First-principles data

PBE+D3(BJ) run on Tl4Ga4S3Se5 (P3m1), -1% equibiaxial strain in (0001) finished: lattice constant a = 3.839 angstrom, lattice constant c = 32.51 angstrom, theoretical density = 6.352 g/cm^3, average distance from each atom to its closest neighbor = 2.549 angstrom, shortest Se–neighbor distance in the first coordination shell = 2.501 angstrom, longest Se bond length in the first coordination shell = 2.674 angstrom
PBE+U run on Li4Ti3Cr5O16 (Cm) finished: lattice constant a = 10.20 angstrom, unit cell dimension b = 5.911 angstrom, lattice constant c = 9.553 angstrom, conventional unit cell angle β = 90.20 degrees
PBE+D3(BJ) run on PtNiTe2 (R3m), +0.5% equibiaxial strain in (0001) finished: lattice constant a = 3.898 angstrom, lattice constant c = 18.84 angstrom, theoretical density = 10.23 g/cm^3, average distance from each atom to its closest neighbor = 2.544 angstrom, shortest Te–neighbor distance in the first coordination shell = 2.483 angstrom, longest Te bond length in the first coordination shell = 2.614 angstrom
DFT-PBE run on CaZn2Sb2 (P-3m1), at 2 GPa finished: lattice constant a = 4.440 angstrom, lattice constant c = 7.349 angstrom, theoretical density = 5.484 g/cm^3, average distance from each atom to its closest neighbor = 2.790 angstrom, shortest Zn–neighbor distance in the first coordination shell = 2.694 angstrom, longest Zn bond length in the first coordination shell = 2.781 angstrom; vs measured: CaZn2Sb2 (trigonal CaAl2Si2 type, P-3m1) at ambient pressure: a = 4.434, c = 7.449 Å (173 K, single crystal x-ray diffraction)
rVV10 run on SnCdS2 (P4/mmm) finished: lattice constant a = 4.037 angstrom, lattice constant c = 5.705 angstrom, theoretical density = 5.273 g/cm^3, average distance from each atom to its closest neighbor = 2.853 angstrom
DFT-r2SCAN run on TaNbO5 (C2/m), -1.2% [010] uniaxial strain finished: lattice constant a = 7.708 angstrom, unit cell dimension b = 7.628 angstrom, lattice constant c = 6.891 angstrom, theoretical density = 6.114 g/cm^3, average distance from each atom to its closest neighbor = 1.912 angstrom, shortest Ta–neighbor distance in the first coordination shell = 1.922 angstrom
PBE+U run on GdYCo4B4 (P4/mmm) finished: lattice constant a = 3.551 angstrom, lattice constant c = 9.529 angstrom
DFT-PBEsol run on Mg3PAs (Pmm2), +1.5% biaxial strain in the (010) plane finished: lattice constant a = 4.295 angstrom, unit cell dimension b = 4.300 angstrom, lattice constant c = 6.292 angstrom, theoretical density = 2.555 g/cm^3, average distance from each atom to its closest neighbor = 2.625 angstrom, shortest As–neighbor distance in the first coordination shell = 2.645 angstrom
DFT-PBEsol run on Cr2Se3 (R-3), +1.5% [0001] uniaxial strain finished: lattice constant a = 6.109 angstrom, lattice constant c = 17.19 angstrom, theoretical density = 6.116 g/cm^3, average distance from each atom to its closest neighbor = 2.486 angstrom, shortest Se–neighbor distance in the first coordination shell = 2.484 angstrom, longest Se bond length in the first coordination shell = 2.502 angstrom; vs measured: unstrained Cr2Se3 (M (monoclinic, I2/m), C2/m): density 5.8 g/cm³; unstrained Cr2Se3 (R-3): a = 6.25, c = 17.28 Å (diffraction)
DFT-PBE run on Mg2Ag3In3 (P-6m2), +2.4% equibiaxial strain in (0001) finished: lattice constant a = 6.507 angstrom, lattice constant c = 4.668 angstrom, theoretical density = 6.953 g/cm^3, average distance from each atom to its closest neighbor = 2.976 angstrom, shortest Mg–neighbor distance in the first coordination shell = 2.936 angstrom, longest Mg bond length in the first coordination shell = 3.255 angstrom
PBE+D3(BJ) run on Al3B5As8 (Pm), external pressure of 6 GPa finished: lattice constant a = 6.006 angstrom, unit cell dimension b = 3.223 angstrom, lattice constant c = 12.56 angstrom, theoretical density = 5.043 g/cm^3, average distance from each atom to its closest neighbor = 2.045 angstrom, shortest As–neighbor distance in the first coordination shell = 1.986 angstrom
DFT-PBEsol run on Ti2Mo2C3 (R3m), -1% equibiaxial strain in (0001) finished: lattice constant a = 2.987 angstrom, lattice constant c = 29.87 angstrom, theoretical density = 6.987 g/cm^3, average distance from each atom to its closest neighbor = 2.103 angstrom, shortest Mo–neighbor distance in the first coordination shell = 2.126 angstrom, longest Mo bond length in the first coordination shell = 2.199 angstrom
DFT-PBEsol run on SiGe5N8 (I-4) finished: lattice constant a = 6.798 angstrom, lattice constant c = 6.741 angstrom, theoretical density = 5.365 g/cm^3, average distance from each atom to its closest neighbor = 1.815 angstrom, shortest Ge–neighbor distance in the first coordination shell = 1.843 angstrom, longest Ge bond length in the first coordination shell = 1.872 angstrom
DFT-PBEsol run on MnFeNi6 (P4/mmm) finished: lattice constant a = 3.496 angstrom, lattice constant c = 14.03 angstrom, theoretical density = 8.965 g/cm^3, average distance from each atom to its closest neighbor = 2.461 angstrom, shortest Mn–neighbor distance in the first coordination shell = 2.472 angstrom, longest Mn bond length in the first coordination shell = 2.503 angstrom
PBE+D3(BJ) run on In6TeSSe4 (Cm) finished: lattice constant a = 11.88 angstrom, unit cell dimension b = 4.154 angstrom, lattice constant c = 13.66 angstrom, theoretical density = 6.128 g/cm^3, average distance from each atom to its closest neighbor = 2.683 angstrom, conventional unit cell angle β = 110.6 degrees
DFT-PBE run on PdRuFe4 (Cmme) finished: lattice constant a = 2.911 angstrom, unit cell dimension b = 4.293 angstrom, lattice constant c = 24.93 angstrom, theoretical density = 9.185 g/cm^3, average distance from each atom to its closest neighbor = 2.476 angstrom, shortest Pd–neighbor distance in the first coordination shell = 2.594 angstrom